orthorhombic B3BeC2Tm2 in Pmc21, No. 26 by first-order quasi-harmonic phonons in HSE06 (with r2SCAN's k-mesh correction) -> V(300 K) from first-order QHA with HSE06 10.71 Å³ per atom, fraction of the positive expansion contribution compensated by NTE modes (mode Grüneisen parameter γi < 0) at room temperature, calculated with HSE06 0.00 %
cubic La2O4Sr in Fd-3m, No. 227 by first-order quasi-harmonic phonons in HSE06 (with r2SCAN's k-mesh correction) -> V(300 K) from first-order QHA with HSE06 19.68 Å³ per atom, fraction of the positive expansion contribution compensated by NTE modes (mode Grüneisen parameter γi < 0) at room temperature, calculated with HSE06 8 %
Si3PON5 in Pc by first-order quasi-harmonic phonons in HSE06 (with r2SCAN's k-mesh correction) -> V(300 K) from first-order QHA with HSE06 11.65 Å³ per atom, fraction of the positive expansion contribution compensated by NTE modes (mode Grüneisen parameter γi < 0) at room temperature, calculated with HSE06 61 %
zircon-type BO4Ta by first-order quasi-harmonic phonons in HSE06 (with r2SCAN's k-mesh correction) -> V(300 K) from first-order QHA with HSE06 8.87 Å³ per atom, fraction of the positive expansion contribution compensated by NTE modes (mode Grüneisen parameter γi < 0) at room temperature, calculated with HSE06 5 %, lattice thermal expansion coefficient (1/a)(da/dT) at room temperature using HSE06 3.2 ×10⁻⁶ K⁻¹, b-axis CTE (HSE06, 300 K) 3.2 ×10⁻⁶ K⁻¹, HSE06 αc at room temperature 2.5 ×10⁻⁶ K⁻¹, minimum linear thermal expansion coefficient over all directions at room temperature (HSE06) 2.5 ×10⁻⁶ K⁻¹ [observed: volume = 8.82 Å³/atom (diffraction)]
BaY4Ge3Si2O17 in P21/m by first-order quasi-harmonic phonons in HSE06 (with r2SCAN's k-mesh correction) -> V(300 K) from first-order QHA with HSE06 14.10 Å³ per atom, fraction of the positive expansion contribution compensated by NTE modes (mode Grüneisen parameter γi < 0) at room temperature, calculated with HSE06 12 %
zircon (O4SiZr) by first-order quasi-harmonic phonons in HSE06 (with r2SCAN's k-mesh correction) -> V(300 K) from first-order QHA with HSE06 10.97 Å³ per atom, fraction of the positive expansion contribution compensated by NTE modes (mode Grüneisen parameter γi < 0) at room temperature, calculated with HSE06 14 %, lattice thermal expansion coefficient (1/a)(da/dT) at room temperature using HSE06 2.3 ×10⁻⁶ K⁻¹, b-axis CTE (HSE06, 300 K) 2.3 ×10⁻⁶ K⁻¹, HSE06 αc at room temperature 4.1 ×10⁻⁶ K⁻¹, minimum linear thermal expansion coefficient over all directions at room temperature (HSE06) 2.3 ×10⁻⁶ K⁻¹ [observed: volume = 10.90 Å³/atom (diffraction), linear thermal expansion coefficient = 4 10⁻⁶/K (zircon, in the basal plane, 293 K), linear thermal expansion coefficient = 6.2 10⁻⁶/K (zircon, single crystal, along c)]
anatase-type ZrO2 in I41/amd by first-order quasi-harmonic phonons in HSE06 (with r2SCAN's k-mesh correction) -> V(300 K) from first-order QHA with HSE06 14.31 Å³ per atom, fraction of the positive expansion contribution compensated by NTE modes (mode Grüneisen parameter γi < 0) at room temperature, calculated with HSE06 44 % [observed: ZrO2 (P21/c): volume = 11.70 Å³/atom (diffraction)]
TiVO3 in R-3 by hybrid HSE06, at 300 K with vibrations -> V(300 K) from first-order QHA with HSE06 10.50 Å³ per atom